Computed values

trigonal Cd3PbS3Se (P3m1), in the Cd3HgS3Se lattice by DFT (PBEsol) => mean NN distance 2.515 Å, average nearest-neighbor distance at the 4-coordinate Pb site 2.763 Å
orthorhombic FeNi2 (Cmmm), biaxial ε∥ = +0.75%, (100) plane by PET-OMat-S (machine-learned potential) => elastic strain energy 0.814 meV atom⁻¹, average of the two in-plane principal stresses (tension taken as positive) 1.506 GPa
GaAl2 (I4/mmm), +0.8% uniaxial strain along [100] by DFT (PBEsol) (remark: doubtful: the k-mesh, or the interpolation on it, may be too coarse) => mean atomic volume 16.7 A^3/atom
InNTi2 MAX phase by DFT (PBEsol) => DOS near EF (about ±0.2 eV) 0.549 states/eV per atom
Ba2BiVO6 (P4/mmm) by DFT (LDA) (remark: doubtful: it includes the strain energy of another functional's geometry) => enthalpy of formation -2.51 eV/atom
cubic AgGeMgZn (F-43m) by DFT (PBEsol) => enthalpy of formation 0.06 eV/atom
orthorhombic ordered Ge0.5Si0.5O2 (Cmmm), uniaxially strained by +2.4% along [100] by DFT (PBE) => calculated lowest direct bandgap 2.593 eV
Ca4P2O (I4/mmm), +2.25% shear strain between [001] and [110] by DFT (PBEsol) => mean NN distance 2.507 Å, shortest Ca–neighbor distance in the first coordination shell 2.229 Å, maximum first-shell bond length around calcium 2.845 Å
monoclinic B2GdNi2 (C2/c) by PBE+U => largest single-site spin moment (m_max) 6.900 μ_B
Mo2SeS3, sheet, +0.8% biaxial strain in its plane by Stillinger-Weber (force field) => lowest ω_opt(Γ) (< 0 if imaginary) 135.2 cm^-1
hexagonal AuBiSr (P6_3/mmc) by SevenNet-l3i5 (machine-learned potential) => mean atomic volume 31.1 A^3/atom [observed: volume 28.80 Å³/atom (diffraction)]
orthorhombic AsO4P (Pnma), biaxial ε∥ = -1%, (100) plane by r²SCAN+D3(BJ) (remark: doubtful) => reciprocal of the direction-averaged inverse hole effective mass 3.488 m_e
alpha-quartz SiO2 (P3221), +2% biaxial strain in the (0001) plane by Tersoff (force field) => mean atomic volume 14.0 A^3/atom [observed: unstrained SiO2 (P3221): volume 12.55 Å³/atom (diffraction)]
rhombohedral C8NbSi7 (R3m) by SevenNet-l3i5 (machine-learned potential) => elastic stiffness coefficient c44 73.31 GPa, polycrystalline Poisson's ratio ν (Hill average) 0.278, polycrystalline longitudinal sound velocity 9.556 km/s, polycrystalline shear wave velocity 5.297 km/s, ΘD (elastic) 791.1 K
CoNi3Si4 (R3), +2% biaxial strain in the (0001) plane by DFT (PBE) => DOS near EF (about ±0.2 eV) 0.323 states/eV per atom, elastic strain energy 8.228 meV atom⁻¹, average of the two in-plane principal stresses (tension taken as positive) 5.640 GPa
4H-carborundum, uniaxially strained by -3% along [0001] by GW (G0W0@PBE) => calculated energy gap 2.91 eV [observed: unstrained SiC (4H, P63mc): band gap 3.3 eV]
chromium trichloride, freestanding sheet, in the CrBr3 lattice by DFT (PBE) => ionization energy 6.87 eV
orthorhombic magnesium germanium nitride, biaxial ε∥ = +2%, (001) plane by PET-OMat-S (machine-learned potential) => elastic strain energy 9.120 meV atom⁻¹, average of the two in-plane principal stresses (tension taken as positive) 5.855 GPa
orthorhombic HfO9Pb3Ti2 (Cmmm), under 6 GPa pressure by DFT (PBEsol) => reciprocal of the direction-averaged inverse hole effective mass 0.430 m_e
hexagonal nickel monogermanide (P6_3/mmc) by DFT (PBEsol) => density 8.013 g/cm^3, mean NN distance 2.405 Å, lattice parameter along the a axis 3.595 Å, lattice parameter c 4.863 Å, minimum nearest-neighbour distance for Ni 2.405 Å
orthorhombic ordered Zr0.5Hf0.5Se2 (Pmmn) by HSE06@PBE (remark: doubtful: the step to a band edge, which was taken from another method's bands, may not hold here) => calculated energy gap 1.05 eV
orthorhombic ordered Sc0.5In0.5N (Pmn2_1), uniaxially strained by +1.6% along [001] by r²SCAN+D3(BJ) => calculated lowest direct bandgap 1.903 eV
orthorhombic BFeNi (Ima2) by DFT (LDA) => DOS near EF (about ±0.2 eV) 0.828 states/eV per atom, spin polarization near the Fermi level -33.68 %, largest single-site spin moment (m_max) 1.635 μ_B
trigonal NbSe8Ti2W (P3m1), under 6 GPa pressure by DFT (r2SCAN) => DOS near EF (about ±0.4 eV) 0.374 states/eV per atom
GeSn5N8 (Pm) by PW91 (remark: doubtful: the gap is so narrow that the bands may be crossed or inverted) => calculated energy gap 0.13 eV
Sc2GeSiO7 (Cm) by DFT (PBE) => shortest O–neighbor distance in the first coordination shell 1.618 Å, maximum first-shell bond length around oxygen 1.768 Å
trigonal HfMoN2 (P-3m1) by PBEsol+SOC => mean atomic volume 10.7 A^3/atom
GaAl2B2N5 (Cm) by DFT (LDA) => electron effective mass m* 0.41 m_e
rhombohedral CdPbSSe (R3m) by PET-OMat-S (machine-learned potential) => mean atomic volume 33.1 A^3/atom
tetragonal AsGe2N4Tl (I-4), under 4 GPa pressure by DFT (PBEsol) => lattice parameter along the a axis 5.212 Å, lattice parameter c 7.836 Å, density 7.499 g/cm^3, mean NN distance 1.992 Å, shortest N–neighbor distance in the first coordination shell 1.872 Å, maximum first-shell bond length around nitrogen 1.883 Å
monoclinic GaH2O4Y (Pm), biaxial ε∥ = -2%, (001) plane by HSEsol => calculated lowest direct bandgap 5.022 eV
tetragonal CoFeMn (I4mm) by DFT (PBE) (remark: doubtful) => lattice parameter along the a axis 2.464 Å, lattice parameter c 10.67 Å, density 8.698 g/cm^3, mean NN distance 2.462 Å, shortest Fe–neighbor distance in the first coordination shell 2.464 Å, maximum first-shell bond length around iron 2.506 Å